| compound | space group | system | theory | remark | result | measured |
|---|---|---|---|---|---|---|
| wurtzite zinc(II) selenide | P6_3mc | - | DFT-HSE06 | - | atomic volume 23 A^3/atom | volume = 22.39 Å³/atom (diffraction) |
| chalcopyrite zinc germanium arsenide | - | - | DFT-HSE06 | - | net magnetic moment μ 0.0 μB/atom | - |
| BaW2P2 | I4/mmm | - | DFT-r2SCAN | - | net magnetic moment μ 0.0 μB/atom | - |
| orthorhombic Tl2Te2Br | Immm | - | r2SCAN+rVV10 | - | density ρ 7.32 g/cm³; decomposition energy (negative if stable) 29 meV per atom; cohesive energy 2.70 eV/atom; electronic DOS g(EF) 0.18 per eV per atom | - |
| Sc2B3H | R-3m | - | DFT-r2SCAN | - | atomic volume 10 A^3/atom | - |
| orthorhombic NaPb2SbTe4 | Cmmm | - | r2SCAN+rVV10 | without LO-TO splitting | ω_max(Γ) 141 cm^-1 | - |
| tetragonal Cu2WS4 (copper tungsten sulfide) | P-42m | - | r2SCAN+rVV10 | - | atomic volume 21 A^3/atom | - |
| hexagonal LiBaBi | P-6m2 | - | r2SCAN+rVV10, averaged at 300 K | - | mean hole effective mass mh* 0.23 m_e | - |
| rhombohedral Sr2PdSiC6 | R3m | - | DFT-PBEsol | - | net magnetic moment μ 0.0 μB/atom | - |
| Ruddlesden-Popper Ba2SnO4 | I4/mmm | - | r2SCAN+rVV10 with independent particles and HSE06's gap, at 589 nm | - | double refraction at 589 nm (if that is longer than the direct-gap wavelength) 0.044; index of refraction at λ = 589 nm (if hν is below the direct bandgap) 1.99 | - |
| trigonal MgCd2P2 | P-3m1 | - | DFT-r2SCAN | - | calculated band gap Eg 0.7 eV | - |
| Cs2GeCl4 | Fmm2 | - | DD-r2SCANH with spin-orbit coupling | - | DD-r²SCANH Eg(min. direct) − Eg(fundamental) 0.03 eV | - |
| tetragonal Pt4Cd2Si | P4/mmm | - | DFT-r2SCAN | - | 300 K resistivity of 8-nm-wide square nanowires calculated with the r²SCAN functional 14.2 μΩ cm | - |
| trigonal Li5NCl2 | P-3m1 | - | DFT-r2SCAN | - | static εr 10 | - |
| ScOF | R-3m | - | r2SCAN+D4 | without LO-TO splitting | ω_max(Γ) 535 cm^-1 | - |
| NaYPdSn | F-43m | - | DFT-r2SCAN | - | calculated band gap Eg 0.2 eV | - |
| C15 NaPt2 | Fd-3m | - | DFT-r2SCAN | - | lowest principal value of ρe-ph at room temperature from the r2SCAN functional 11.13 μΩ cm | - |
| orthorhombic TlTe3 | Cmcm | - | r2SCAN+rVV10 | - | net magnetic moment μ 0.0 μB/atom | - |
| trigonal CaBe2P2 | P-3m1 | - | an independent-particle absorption spectrum (r2SCAN, shifted to HSE06's gap) | - | high-frequency dielectric constant ε∞ in the independent-particle approximation 8.38; IPA birefringence Δn(0) in the static limit 0.125; static refractive index in the independent-particle approximation 2.90; polarization anisotropy of the absorption onset 0.07 eV; calculated blueshift of the optical absorption onset from the electronic band gap 1.18 eV | - |
| orthorhombic MgBeB4 | Cmmm | - | DFT (LDA) | - | absorption length at 30.4 nm (TDDFT) 78.1 nm; absorption length at 58.4 nm (TDDFT) 14.1 nm; 30.4 nm reflectivity calculated with time-dependent DFT 0.46 %; 58.4 nm reflectivity calculated with time-dependent DFT 23.2 % | - |
| rhombohedral SrNH (strontium imide) | R3m | - | r2SCAN+rVV10 | - | density ρ 4.14 g/cm³; decomposition energy (negative if stable) 32 meV per atom; cohesive energy 3.87 eV/atom | - |
| orthorhombic LuS3 | Cmcm | - | r2SCAN+rVV10 | - | heat of formation -1.3 eV/atom | - |
| orthorhombic SeI2Br | Imm2 | wavelength: 633, thickness: 10 | DFT-r2SCAN | - | polarization-dependent reflectance difference (633 nm) 42 points | - |
| Na4P2S6 | C2/m | - | DFT-HSE06 | - | calculated min. direct gap 4.20 eV | - |